Simulation summary

## BN (P-6m2)
LDA results
calculated band-gap energy: 4.20 eV
experiment: optical gap 6.04 eV (deep-UV cryogenic micro-photoluminescence of the exciton)

## monoclinic HfO2, (010) facet, d_slab = 7.8 Å
LDA results
surface formation energy: 3.12 J m-2

## M'-type YTaO4, As atom occupying an O lattice site (As_O) (3-fold site), substitution level 1/16
PBEsol results
net spin magnetic moment per cell: 0.999 Bohr magnetons
largest single-site spin moment (m_max): 0.291 Bohr magnetons

## Al5GaPAs2Sb3 (#6)
PBE results
formation energy: -0.29 eV/atom

## Ga3As2Sb (#156), (11-20) facet, d_slab = 4.1 Å
PBEsol results
surface formation energy: 0.49 J m-2

## SiGe5N8 (Pm), Bi substituting for Ge (site 5 of 5), 1 in 10
LDA results
remark: doubtful
net spin magnetic moment per cell: 0.132 Bohr magnetons
largest single-site spin moment (m_max): 0.029 Bohr magnetons

## rock-salt BaS (#225)
PBEsol results
ε_s: 14.7
experiment: static permittivity 11.3

## AlBN2 (P3m1), (11-20) surface, 7.1 Å film
WC results
remark: doubtful: it includes the strain energy of another functional's geometry
surface formation energy: 1.13 J m-2